ScPt₂In in Cmcm by DFT-PBEsol -> mean atomic volume 17.1 Å3/atom
zinc-blende MgSe in F4̄3m, +0.8% (001) biaxial strain by PET-OMat-S+D3(BJ) (machine-learned potential) -> mean atomic volume 26.0 Å3/atom
CdZnAlIn₃O₈ in R3m by DFT-r2SCAN -> mean atomic volume 12.5 Å3/atom
MgScTa in I4mm by HSEsol -> mean atomic volume 20.5 Å3/atom
AgSnSb2 in Cmmm by DFT-r2SCAN -> mean atomic volume 26.2 Å3/atom
Ag₂GeS₃ in Imm2 by DFT-r2SCAN -> mean atomic volume 22.2 Å3/atom; vs measured: Ag2GeS3 (Cmc21): volume 22.06 Å³/atom (diffraction)
Ru₂Rh₂Co in Immm by PET-OMat-S (machine-learned potential) -> mean atomic volume 13.3 Å3/atom
w-AlN, under uniaxial strain of -0.5% in the [0001] direction by revTPSS -> mean atomic volume 10.5 Å3/atom; vs measured: unstrained AlN (P63mc): volume 10.43 Å³/atom (diffraction)
CaLaPdCu in Amm2 by DFT-r2SCAN -> mean atomic volume 24.5 Å3/atom
K₂Ca₂BiAs in P4mm by DFT-PBEsol -> mean atomic volume 36.0 Å3/atom
Ta₂Se in P4/nmm, under uniaxial strain of +0.8% in the [100] direction by rVV10 -> mean atomic volume 19.8 Å3/atom; vs measured: unstrained Ta2Se (P4/nmm): volume 18.67 Å³/atom (diffraction)
Y₂TaNbO₈ in P2 by DFT-r2SCAN -> mean atomic volume 12.2 Å3/atom